First-principles data

Calculations on Hf₃Al₃C₅ (P6₃/mmc, #194) (-1% biaxial strain in the (0001) plane) with optB88-vdW yield an electronic density of states near the Fermi level (within about 0.4 eV) of 0.082 states/eV per atom.
With GGA-PBE, we obtain for Ag₅CuGaSn (Pmm2, #25) (+0.75% uniaxial strain along [100]) a largest Ga–ligand distance in the first coordination shell of 2.978 angstrom and an average transverse strain of -0.264 %.
Calculations on ordered W₀.₆Mo₀.₄ (Fmmm, #69) (+2% biaxial strain in the (001) plane) with GGA-PBE yield an electronic density of states near the Fermi level (within about 0.2 eV) of 0.519 states/eV per atom, an energy difference ΔE with respect to the unstrained lattice of 18.99 meV per atom and an avg. in-plane stress (+ = tension) of 9.037 GPa.
When unstrained ZrV2 (Fd-3m) is measured, the volume is 17.09 Å³/atom (diffraction). Calculations on cubic Laves phase ZrV₂ (+1% biaxial strain in the (110) plane) with SevenNet-l3i5 (machine-learned potential) yield an average volume per atom of 16.6 Å3/atom.